{"formula": "InAl3O6", "sg": "R32", "case": "+1% biaxial strain in the (0001) plane", "xc": "PET-OMAD-S+D3(BJ) (machine-learned potential)", "volume per atom [Å3/atom]": 9.5}
{"formula": "Mn1 O2", "sg": "Pa-3", "case": "non-spin-polarized", "xc": "PBEsol", "volume per atom [Å3/atom]": 8.0, "experiment": "Mn1 O2 (P42/mnm): volume 9.26 Å³/atom (diffraction)"}
{"formula": "Mn3 O8 Se1 Sn1", "sg": "Fdd2", "xc": "PBE+U", "volume per atom [Å3/atom]": 14.1}
{"formula": "ordered Zr0.5Ti0.5Si2", "sg": "C2/m", "xc": "PBEsol", "volume per atom [Å3/atom]": 15.2}
{"formula": "Ge1 N4 Si2", "sg": "Pm", "xc": "optB88-vdW", "volume per atom [Å3/atom]": 11.4}
{"formula": "MgFBr", "sg": "P63/mmc", "case": "+2.4% uniaxial strain along [1-100]", "xc": "PBEsol", "volume per atom [Å3/atom]": 23.0}
{"formula": "C5 Mo1 Nb2 V2", "sg": "R-3m", "xc": "PBE", "volume per atom [Å3/atom]": 10.2}
{"formula": "ordered Sc0.5In0.5N", "sg": "P4/mmm", "xc": "r2SCAN+rVV10", "volume per atom [Å3/atom]": 12.0}
{"formula": "BaB2S4", "sg": "Cc", "case": "-1.2% biaxial strain in the (100) plane", "xc": "MACE-MPA-0 (machine-learned potential)", "volume per atom [Å3/atom]": 22.1, "experiment": "unstrained BaB2S4 (Cc): volume 20.99 Å³/atom (diffraction)"}
{"formula": "AgTe3", "sg": "Im-3m", "case": "-1.5% uniaxial strain along [111]", "xc": "PBE", "volume per atom [Å3/atom]": 28.9, "experiment": "unstrained AgTe3 (R3m): volume 28.44 Å³/atom (diffraction)"}
{"formula": "Fe2PtNi", "sg": "Pmmm", "xc": "PBE", "volume per atom [Å3/atom]": 12.7}
{"formula": "Al1 As1", "xc": "SCAN", "volume per atom [Å3/atom]": 22.8, "experiment": "volume 22.67 Å³/atom (diffraction)"}